Crystal & Space group & lab value & Theory & Mean atomic volume [Å3/atom] \\
\hline
MgZn$_{2}$O$_{3}$ & No. 44 & - & rigid-ion Morse (force field) & 12 \\
PtOS & P3m1 & - & rVV10 & 15 \\
pyrite-type ruthenia & - & RuO2 (P42/mnm): volume 10.45 Å³/atom (diffraction) & PBEsol & 9 \\
K$_{8}$SnPbI$_{12}$ & No. 10 & - & PBE & 44 \\
ordered TaWMoAs$_{2.5}$P$_{0.5}$ & No. 8 & - & PBE & 17 \\
ordered Al$_{0.5}$In$_{0.5}$N & No. 26 & - & r2SCAN & 13 \\
ZrSSe & Cm & - & rVV10 & 25 \\
ordered Hf$_{0.5}$Ti$_{0.5}$S$_{2}$ & No. 164 & - & MACE-MPA-0+D3(BJ) (machine-learned potential) & 20 \\